According to AM05, AlZn₂Ba₄ in R-3m has a theoretical E_gap of 0.0 eV.
At the r2SCAN level, SnRh₆Mo in P4/mmm ((001) plane strained biaxially by +1%) shows an average volume per atom of 15 Å3/atom.
According to LDA, K2TaSBr5 in I4mm (remark: doubtful: it includes the strain energy of another functional's geometry) has a formation energy from the elements of -1.5 eV atom⁻¹.
At the rVV10 level, As2TeSeBr2 in Cm shows a mass per unit volume of 5.011 g/cc, an avg. NN distance rNN of 2.727 angstrom, a unit cell dimension a of 12.59 angstrom, a lattice parameter b of 7.842 angstrom, a lattice constant c of 9.283 angstrom and an interaxial angle β in the conventional cell of 131.7 °.
According to PET-OMat-S (machine-learned potential), AlIrFe₆ in R-3m (remark: without LO-TO splitting) has an ω_max(Γ) of 336 cm-1.
According to PET-OMat-S (machine-learned potential), Cr₂ScGe₂ in I4/mmm ((001) plane strained biaxially by -1%) has an average volume per atom of 16 Å3/atom.
At the PBEsol level, GaZn₅Mn₂ in Pbam shows a lowest optical-branch frequency at the BZ center (negative for an imaginary mode) of 70.59 cm-1.
At the PBEsol level, AuPd₃Cr in C2/c (FM) shows a net magnetic moment μ of 0.7 μ_B/atom.
At the PBEsol level, Cu₂CeCd in P6₃/mmc shows a mass per unit volume of 8.470 g/cc, an avg. NN distance rNN of 2.701 angstrom, a unit cell dimension a of 4.546 angstrom, a lattice constant c of 8.315 angstrom and an average nearest-neighbor distance at the 6-coordinate Cd site of 2.737 angstrom.
According to r2SCAN+D4, AgH2OCl in Pmma has an average volume per atom of 14 Å3/atom.
According to r2SCAN, Fe2Rh5Pt in I4/mmm (-1.5% biaxial strain in the (001) plane) has a density of states within about 0.2 eV of the Fermi energy of 0.735 states/eV per atom, a DOS spin polarization near EF of -2.20 %, a largest atomic spin magnetic moment of 3.337 μ_B, a strain energy Es of 6.550 meV atom⁻¹ and an average in-plane stress (tensile positive) of -5.198 GPa.
In the lab, unstrained TiCaO3 (orthorhombic perovskite, Pnma) shows a smallest direct gap of 3.5 eV (Gamma-Gamma, approximate). At the HSE06 level, tetragonal TiCaO₃ (-2.25% uniaxial deformation along [001]) shows a theoretical minimum direct band gap of 3.830 eV, a hole conductivity effective mass (directional harmonic mean) of 1.718 m₀, a strain energy Es of 6.366 meV atom⁻¹ and a uniaxial stress σ (positive in tension) of -8.069 GPa.
At the SOGGA11 level, Ga₃Co₄V in P4/mmm shows an average volume per atom of 13 Å3/atom.
At the HSE06 level, Al₅PtCu₄ in P4/mmm shows a formation energy from the elements of -0.4 eV atom⁻¹.
At the r2SCAN+D3(BJ) level, InAlSe₃ in R3m shows a formation energy from the elements of -0.8 eV atom⁻¹.
According to HSE06+BSE, MnCs₂Br₄ in I4/mmm (remark: not the ground state) has a lowest direct exciton binding energy of 1.376 eV, an E_opt (first bright exciton) of 3.871 eV and a n at 589 nm including e–h interaction of 1.824.
According to HISS, WNiSe₄ in P2/c has a theoretical E_gap of 0.0 eV.
At the LDA level, AuCu₂Fe in R-3m shows a theoretical E_gap of 0.0 eV.
According to MACE-MPA-0 (machine-learned potential), PbHgS₂ in P-4m2 (remark: without LO-TO splitting) has an ω_max(Γ) of 217 cm-1.
According to LDA, GaAs in Cmcm has a density of states within about 0.4 eV of the Fermi energy of 0.361 states/eV per atom.
At the SOGGA level, FeTa₄P in P4/mcc ((001) plane strained biaxially by -1.2%) shows a reflectivity at 589 nm of 55.46 %, a n(589 nm) of 4.421, an imaginary part of the refractive index at 589 nm of 3.211, a n(193 nm) of 2.044 and an imaginary part of the refractive index at 193 nm of 2.523.
According to SevenNet-0 (machine-learned potential), BiSc₂SbO₈ in Cmmm has a G_VRH of 69.92 GPa, a Hill-averaged Young's modulus of 181.6 GPa, a νH of 0.299, an aggregate compressional wave velocity VP of 6.411 km s⁻¹, a transverse acoustic velocity vT in polycrystalline form of 3.434 km s⁻¹ and a Debye temperature from elastic constants of 488.1 K.
According to PET-MAD-S 1.6 (machine-learned potential), ordered AgIn₀.₅Al₀.₅STe₀.₅Se₀.₅ in P1 (remark: without LO-TO splitting) has an ω_max(Γ) of 431 cm-1.
In the lab, TaGaO4 (P2/c) shows a band gap of 4.61 eV (powder, diffuse reflectance). According to HSE12, TaGaO₄ in P1 has a theoretical E_gap of 5.1 eV.
At the HSE06 level, AlLaF₆ in Fm-3m (-1% uniaxial deformation along [110]) shows an average electron effective mass of 0.63 m₀.
According to PET-MAD-S 1.6 (machine-learned potential), HgKH₃ in Pm-3m has an aggregate compressional wave velocity VP of 3.615 km s⁻¹, a transverse acoustic velocity vT in polycrystalline form of 1.947 km s⁻¹ and a Debye temperature from elastic constants of 273.1 K.
According to PET-MAD-S 1.6 (machine-learned potential), In3Ga3P5As in P3m1 has an average volume per atom of 23 Å3/atom.
At the AM05 level, In₂CaTe₄ in I422 shows a formation energy from the elements of -0.6 eV atom⁻¹.
According to r2SCAN+rVV10, H₄PbNCl₃ in R3 has a Debye temperature from elastic constants of 174.7 K.
At the PBEsol level, Pb₂CaO₅ in P-1 shows an average volume per atom of 15 Å3/atom.
According to r2SCAN+rVV10, MoNbW₆Ta₂ in Amm2 has a density of states within about 0.2 eV of the Fermi energy of 0.415 states/eV per atom.
According to PBE0, Li2Ba2AsBi in P-6m2 has a theoretical minimum direct band gap of 1.812 eV.